Crystal & Space group & Case & observed & Theory & Remark & Result \\
\hline
Ir3O7 & C2/c & - & - & r2SCAN & - & site magnetic moment (max.) 0.26 μB; μ$_{0M}$ 0.00 T; magnitude of the spin polarisation P at the Fermi energy 0.00 %; ferromagnetic stabilization energy relative to the lowest competing magnetic order -8 meV per magnetic atom \\
elpasolite Cs$_{2}$NaBiCl$_{6}$ & - & - & optical gap 3.1 eV (powder, diffuse reflectance) & HSE06 & - & calculated E$_{g}$ 4.7 eV \\
ZrIrAu & Cmcm & - & - & r2SCAN & - & atomic volume 18 Å3/atom \\
Ba3HfO5 & I4/mcm & - & - & an estimate of Ce³⁺'s light (r2SCAN+U ΔSCF and a learned potential's force constants, scaled to measurement) & in a strongly distorted host & estimated E$_{em}$ (Ce³⁺, 5d→4f) 2.14 eV \\
Ba$_{3}$HSi$_{5}$B$_{7}$O$_{24}$ & P1 & - & - & r2SCAN & - & magnetization M 0.0 μ_B/atom \\
LaYB$_{2}$O$_{6}$ & P$\bar{1}$ & (010)-oriented surface & - & r2SCAN & - & E$_{surf}$ 1.0 J m⁻² \\
lanthanum nickel antimonide (LaNiSb) & P6$_{3}$/mmc & (10$\bar{1}$2)-oriented surface, no spin & - & r2SCAN & - & E$_{vac}$ − E$_{F}$ 3.1 eV \\
Th2N2Te & I4/mmm & - & - & HSE06 & - & calculated E$_{g}$ 2.4 eV \\
La$_{7}$Ni$_{4}$Sb$_{3}$Te$_{6}$ & P31m & - & - & r2SCAN+rVV10 & - & crystallographic density D$_{x}$ 6.15 g cm⁻³; decomposition energy ΔE$_{d}$ (compound minus competing phases) 124 meV/atom; cohesive energy E$_{c}$ 4.92 eV atom⁻¹ \\
Hf$_{5}$Zr$_{15}$O$_{37}$S & P1 & - & - & r2SCANh & - & atomic volume 12 Å3/atom \\
Ba$_{3}$GeO & R$\bar{3}$ & (10$\bar{1}$7)-oriented surface & - & r2SCAN & - & E$_{vac}$ − E$_{F}$ 2.1 eV \\
barium bismuth selenide (Ba$_{4}$Bi$_{2}$Se) & I$\bar{4}$2d & - & - & r2SCAN & - & crystallographic density D$_{x}$ 6.04 g cm⁻³; decomposition energy ΔE$_{d}$ (compound minus competing phases) 6 meV/atom; cohesive energy E$_{c}$ 3.69 eV atom⁻¹ \\
CsRbHf$_{4}$Zr$_{4}$N$_{10}$ & Pm & - & - & r2SCAN & - & magnetization M 0.0 μ_B/atom \\
zirconium tantalum nitride (Zr$_{3}$TaN$_{4}$) & Pm$\bar{3}$m & (100)-oriented surface & - & the study of adsorption in HSE06+D4 (starting from r2SCAN's structures) & - & adsorption energy of hydrogen from HSE06 with the D4 dispersion correction -0.75 eV; adsorption energy of nitrogen from HSE06 with the D4 dispersion correction 0.07 eV; E$_{ads}$(H) − E$_{ads}$(N) (HSE06+D4) -0.82 eV \\
silver magnesium scandium sulfide (AgMg$_{6}$ScS$_{8}$) & Fm$\bar{3}$m & - & - & HSE06 & - & magnetization M 0.0 μ_B/atom \\
titanium zinc aluminum arsenide (TiZnAl$_{17}$As$_{19}$) & P1 & - & - & r2SCAN+rVV10 & - & atomic volume 23 Å3/atom \\
K2MgAu9 & P2/m & (001) surface & - & RPBE & on the KAu side of (001), with the saddle 0.45 eV below the gas & RPBE activation energy for O$_{2}$ dissociation from the gas phase 0.00 eV \\
CoNi$_{2}$OsRh$_{2}$IrPt$_{3}$ & P4mm & - & - & r2SCAN & the magnetic order is undecided & site magnetic moment (max.) 2.22 μB; μ$_{0M}$ 0.23 T; magnitude of the spin polarisation P at the Fermi energy 28 %; ferromagnetic stabilization energy relative to the lowest competing magnetic order -4 meV per magnetic atom \\
strontium bismuth oxide (Sr$_{2}$Bi$_{2}$O$_{7}$) & Imma & (001)-oriented surface, against: TiO2 & - & r2SCAN+rVV10 & - & ionization potential (semilocal DFT) 5.86 eV; electron affinity (semilocal DFT) 5.05 eV \\
Na2Se2O5 & P21/m & - & Na2Se2O5 (phase not stated): formation enthalpy -1219.6 kJ/mol, or -1.4045 eV/atom (298.15 K, solution calorimetry) & r2SCAN & - & formation energy per atom -1.3 eV atom⁻¹ \\
nickel osmium silicide (Ni$_{30}$OsSi$_{9}$) & I4/m & - & - & r2SCAN & - & shear modulus G 114 GPa; Young's modulus 296 GPa \\
bismuth titanium oxide (Bi$_{2}$Ti$_{3}$O$_{9}$) & Ima2 & - & - & r2SCAN+rVV10 & with spin-orbit coupling & decomposition energy ΔE$_{d}$ (compound minus competing phases) 44 meV/atom \\
iron aluminum oxide (FeAl$_{2}$O$_{4}$) & I4$_{1}$/amd & - & - & r2SCAN+U & - & magnetization M 0.0 μ_B/atom \\
NaPd$_{3}$AsP$_{5}$ & Cc & - & - & HSE06 & - & calculated direct band gap 1.17 eV \\
SrLaMgTaO6 & P21 & - & - & r2SCAN & - & shear modulus G 84 GPa; Young's modulus 212 GPa \\
Ga2AlP3HCl & C2/m & - & - & r2SCAN+rVV10 & - & atomic volume 20 Å3/atom \\
In7GeCAs7S32 & P1 & - & - & r2SCAN & - & compression modulus 21 GPa \\
MgZnAl$_{2}$GeTe$_{3}$ & Pmc2$_{1}$ & - & - & HSE06 with spin-orbit coupling where it matters, averaged at 300 K, over all directions & - & ⟨m$_{h}$*⟩ (HSE06) 0.74 mₑ \\
cesium erbium arsenide (Cs$_{3}$ErAs$_{2}$) & Ia$\bar{3}$ & - & - & r2SCAN & - & shear modulus G 11 GPa; Young's modulus 28 GPa \\
LiNiIn2 & Fm-3m & - & - & r2SCAN+rVV10 & - & magnetization M 0.0 μ_B/atom \\
BiTaO4 & Pnna & (010) surface & - & r2SCAN & - & E$_{vac}$ − E$_{VBM}$ 5.6 eV \\
TiCoGe & F-43m & (100) surface & - & r2SCAN & - & E$_{vac}$ − E$_{F}$ 3.6 eV \\